Calculated properties

crystal, symmetry, method, remark, result, experimental value
CdPtTeO6, P-31c, HSE06 hybrid DFT, -, calculated minimum direct energy gap 3.59 eV, -
Cu2GaBO4, I-4, HSE06 hybrid DFT, -, calculated minimum direct energy gap 1.74 eV, -
Sr2Cu2CoO2Se2, I4/mmm, HSE06 hybrid DFT, -, calculated minimum direct energy gap 2.23 eV, -
BaSrAlSbO6, F-43m, HSE06 hybrid DFT, -, calculated minimum direct energy gap 3.66 eV; calculated band gap with SOC 3.66 eV, -
MgGaF5, C2/c, HSE06 hybrid DFT, -, calculated minimum direct energy gap 8.21 eV; calculated band gap with SOC 8.21 eV, -
Rb2K(CO3)F, C2, HSE06 hybrid DFT, -, calculated minimum direct energy gap 5.53 eV, -
BaCoSiO4, P63, HSE06+D3, -, calculated minimum direct energy gap 4.53 eV; mass density 4.71 g/cc; formation energy with respect to competing phases 29 meV atom⁻¹, -
Ba3Si2As4, C2/c, HSE06 hybrid DFT, -, calculated minimum direct energy gap 1.40 eV, -
Cu2GaAlS4, I-4, r2SCAN meta-GGA, -, calculated minimum direct energy gap 1.68 eV, -
BaMg2Se3, Immm, HSE06 hybrid DFT, -, calculated minimum direct energy gap 2.78 eV, -
hafnium titanate (HfTiO4), P2/c, r2SCAN meta-GGA, -, calculated minimum direct energy gap 3.68 eV, -
Al2Ge2O7, C2/c, HSE06 hybrid DFT, -, calculated minimum direct energy gap 5.62 eV, -
CsSmMnSe3, Cmcm, HSE06 hybrid DFT, 4f levels left out, calculated minimum direct energy gap 2.93 eV, -
barium chlorate (Ba(ClO3)2), Fdd2, HSE06 hybrid DFT, -, calculated minimum direct energy gap 7.24 eV, -
SrAg2GeS4, Ama2, HSE06 hybrid DFT, -, calculated minimum direct energy gap 2.25 eV, -
silicon monoselenide (SiSe), Pnma, HSE06 hybrid DFT, -, calculated minimum direct energy gap 0.74 eV; calculated band gap with SOC 0.40 eV, -
stannite silver zinc tin sulfide, -, HSE06 hybrid DFT, -, calculated minimum direct energy gap 1.34 eV, -
Sr4CaCl10, Immm, HSE06 hybrid DFT, -, calculated minimum direct energy gap 6.66 eV, -
RbCoCrF6, C2/m, r2SCAN+U, -, calculated minimum direct energy gap 2.67 eV; calculated band gap with SOC 2.66 eV, -
Hf3SiO8, I-42m, HSE06 hybrid DFT, -, calculated minimum direct energy gap 6.57 eV; calculated band gap with SOC 6.31 eV, -
phospham (PN2H), P212121, HSE06 hybrid DFT, -, calculated minimum direct energy gap 6.27 eV, -
MgInAlTe4, I-4, r2SCAN+rVV10, -, calculated minimum direct energy gap 2.00 eV, -
strontium thioaluminate (SrAl2S4), Fddd, HSE06 hybrid DFT, -, calculated minimum direct energy gap 4.85 eV; calculated band gap with SOC 4.81 eV, -
MgMo2O4, Fd-3m, HSE06 hybrid DFT, -, calculated minimum direct energy gap 2.62 eV; mass density 5.71 g/cc, -
Y3GaS6, Cmc21, HSE06 hybrid DFT, -, calculated minimum direct energy gap 3.11 eV, "band gap = 2.88 eV (powder, optical absorption edge)"
ilmenite-type CuVO3, R-3, HSE06 hybrid DFT, -, calculated minimum direct energy gap 1.46 eV, -
Ag3P11, Cm, HSE06 hybrid DFT, -, calculated minimum direct energy gap 1.86 eV, -
ilmenite NiTiO3, R-3, r2SCAN meta-GGA, -, calculated minimum direct energy gap 2.43 eV, -
KCl5, Cm, HSE06 hybrid DFT, -, calculated minimum direct energy gap 3.63 eV, -
K2CuVS4, Fddd, HSE06 hybrid DFT, -, calculated minimum direct energy gap 2.51 eV, -
Gd3YO6, Ia-3, HSE06 hybrid DFT, -, calculated minimum direct energy gap 5.32 eV; calculated band gap with SOC 5.25 eV, -
hexagonal GeSb4Te7, P-3m1, HSE06 hybrid DFT, -, calculated minimum direct energy gap 0.54 eV, -